Within PBE, Y<sub>2</sub>Ge<sub>2</sub>Te<sub>5</sub> (space group P-3m1) (remark: doubtful: it includes the strain energy of another functional's geometry) is found to have a ΔH<sub>f</sub> of -0.78 eV atom⁻¹.
In experiments on Na2S3 (phase not stated), the formation enthalpy is -103.4 kcal/mol (298 K). Na<sub>2</sub>S<sub>3</sub> (space group Cmc2<sub>1</sub>) was studied in PET-MAD-S 1.6 (machine-learned potential), where its ΔH<sub>f</sub> equals -0.84 eV atom⁻¹.
Os<sub>2</sub>NiO<sub>6</sub> (space group R-3m) was studied in PBE+U, where its ΔH<sub>f</sub> equals -1.22 eV atom⁻¹.
Ta2NbBiO10 (space group Amm2) was studied in PBE, where its ΔH<sub>f</sub> equals -2.17 eV atom⁻¹.
Mg2CdZnO4 (space group C2/m) was studied in PBEsol, where its ΔH<sub>f</sub> equals -1.98 eV atom⁻¹.
Measurements on ZnS (F-43m) find a formation enthalpy of -206.1 kJ/mol. ZnS (space group P6<sub>3</sub>/mmc) was studied in PBE+D3(BJ) (remark: doubtful: it includes the strain energy of another functional's geometry), where its ΔH<sub>f</sub> equals -0.61 eV atom⁻¹.
NaLiTa2O6 (space group R3) was studied in WC, where its ΔH<sub>f</sub> equals -2.86 eV atom⁻¹.
Within r2SCAN, InGa<sub>3</sub>O<sub>6</sub> (space group Cm) (remark: doubtful: it includes the strain energy of another functional's geometry) is found to have a ΔH<sub>f</sub> of -1.93 eV atom⁻¹.
Within r2SCAN, InGa<sub>2</sub>As<sub>2</sub>Sb (space group Imm2) is found to have a ΔH<sub>f</sub> of -0.33 eV atom⁻¹.
Within PBEsol, Mg<sub>3</sub>ZnO<sub>4</sub> (space group Cmmm) is found to have a ΔH<sub>f</sub> of -2.47 eV atom⁻¹.
Within LDA, TiSi<sub>5</sub>C<sub>6</sub> (space group P3m1) (remark: doubtful: it includes the strain energy of another functional's geometry) is found to have a ΔH<sub>f</sub> of -0.22 eV atom⁻¹.
Within PET-OMat-S (machine-learned potential), Sn<sub>2</sub>TiS<sub>6</sub> (space group C2/m) (remark: doubtful: it includes the strain energy of another functional's geometry) is found to have a ΔH<sub>f</sub> of -0.63 eV atom⁻¹.
Al<sub>2</sub>SeS (space group R3m) was studied in vdW-DF-cx, where its ΔH<sub>f</sub> equals -0.83 eV atom⁻¹.
SiNiGe (space group P6<sub>3</sub>/mmc) was studied in r2SCAN, where its ΔH<sub>f</sub> equals 0.48 eV atom⁻¹.
TaCu (space group P4/nmm) was studied in PBEsol (remark: doubtful: it includes the strain energy of another functional's geometry), where its ΔH<sub>f</sub> equals 0.15 eV atom⁻¹.
Within PBE+U, Li<sub>4</sub>TiCrO<sub>6</sub> (space group C2) is found to have a ΔH<sub>f</sub> of -2.62 eV atom⁻¹.